SnO$_{2}$ (C2/c) by DFT-LDA (remark: doubtful: it relaxed to a cell whose proportions differ from the given one's by over 8%) → formation energy from the elements -1.57 eV per atom [experiment: SnO2 (P42/mnm): formation enthalpy = -138.1 kcal/mol (291 K)]
Pd$_{5}$La (P6/mmm) by r2SCAN meta-GGA → crystallographic density D$_{x}$ 10.06 g/cm3, ⟨d$_{NN}$⟩ 2.757 angstrom, unit-cell edge length a 5.348 angstrom, unit-cell parameter c 4.474 angstrom, mean first-shell distance ⟨R⟩ for the Pd site 2.703 angstrom [experiment: a = 5.3, c = 4.431 Å (diffraction)]